Calculated properties

YAu2Si2 (space group I4/mmm), no spin
functional: r2SCAN
heat of formation: -0.60 eV per atom

orthorhombic W-Ir compound WIr (space group Cmcm)
functional: PBE
heat of formation: -0.13 eV per atom

T2-Al₂C₂Mg (space group P3̄m1)
functional: r2SCAN
heat of formation: -0.19 eV per atom

tetragonal Ta-Co compound Ta₃Co₂ (space group P4/mbm)
functional: r2SCAN
heat of formation: -0.01 eV per atom

cubic lithium orthogermanate (Li₄GeO₄) (space group P4̄3m)
functional: r2SCANh
heat of formation: -2.02 eV per atom

monoclinic Br₅Fe₃O₂ (space group C2)
functional: r2SCAN+U+rVV10
heat of formation: -0.84 eV per atom

tetragonal Mn-Fe-Ga compound Mn₆Fe₃Ga (space group I4₁md)
functional: r2SCAN
heat of formation: 0.01 eV per atom

trigonal sodium beryllium phosphide NaBe₄P₃ (space group P3̄m1)
functional: r2SCAN
heat of formation: -0.40 eV per atom

tetragonal barium osmium nitride BaOsN₂ (space group I4̄2d), ISPIN = 1
functional: r2SCAN
heat of formation: -0.23 eV per atom

monoclinic BNaO₈S₂ (space group P2/c)
functional: r2SCAN+rVV10
heat of formation: -1.80 eV per atom

orthorhombic barium monoferrite (BaFe₂O₄) (space group Ama2)
functional: r2SCAN+U+rVV10
heat of formation: -2.14 eV per atom

tetragonal titanium niobium oxide Ti₂NbO₃ (space group P4/mmm)
functional: r2SCAN
heat of formation: -2.54 eV per atom

cubic V-Ni-Be compound VNi₂Be (space group Fm3̄m), ISPIN = 1
functional: r2SCAN
heat of formation: -0.21 eV per atom

orthorhombic barium hafnium telluride BaHfTe₃ (space group Pnma)
functional: r2SCAN+rVV10
heat of formation: -1.44 eV per atom

SrTc2O8 (space group I4/m)
functional: PBE
heat of formation: -1.90 eV per atom

LiNiPtGa4 (space group P4/mmm)
functional: r2SCAN
heat of formation: -0.55 eV per atom

orthorhombic Y-Sc-Pt compound YScPt₂ (space group Pmn2₁)
functional: r2SCAN
heat of formation: -1.33 eV per atom

Li6NBrCl2 (space group C2/m)
functional: HSE06
heat of formation: -1.26 eV per atom

P4S13 (space group P1)
functional: PBE+D3
heat of formation: -0.05 eV per atom

trigonal Th-U-Hg compound ThUHg₆ (space group P3̄m1)
functional: PBE
heat of formation: -0.06 eV per atom

CaGeN2 (space group I-42d)
functional: r2SCAN+rVV10
heat of formation: -0.87 eV per atom

orthorhombic Cl₂Pt₂Se (space group Imm2)
functional: r2SCAN+rVV10
heat of formation: -0.30 eV per atom

NaSe (space group P63/mmc)
functional: r2SCAN
heat of formation: -1.00 eV per atom
expt.: formation enthalpy = -193.9 kJ/mol (reaction calorimetry in liquid ammonia)

triclinic lanthanum nickel cobalt oxide La₂NiCoO₆ (space group P1̄)
functional: r2SCAN+U
heat of formation: -2.49 eV per atom

monoclinic LaNaO₆ReTi (space group P2₁)
functional: HSE06
heat of formation: -2.62 eV per atom

rhombohedral B₂CrFeO₆ (space group R3̄)
functional: r2SCAN
heat of formation: -2.32 eV per atom

monoclinic beryllium aluminate (BeAl₂O₄) (space group P2₁/m)
functional: r2SCAN
heat of formation: -3.15 eV per atom
expt.: BeAl2O4 (Pnma): formation enthalpy = -2301 kJ/mol (298 K, Kubaschewski's thermochemical tables)

Na9Ba4O (space group R3)
functional: r2SCAN
heat of formation: -0.39 eV per atom

triclinic C₆ClFPb (space group P1)
functional: r2SCAN
heat of formation: -0.62 eV per atom

hexagonal barium tantalum selenide BaTa₂Se₄ (space group P6̄m2)
functional: r2SCAN+rVV10
heat of formation: -1.28 eV per atom

tetragonal CdCl₂IRb (space group P4/mbm)
functional: r2SCAN
heat of formation: -1.51 eV per atom

MgBe5P4 (space group R3m)
functional: r2SCAN
heat of formation: -0.41 eV per atom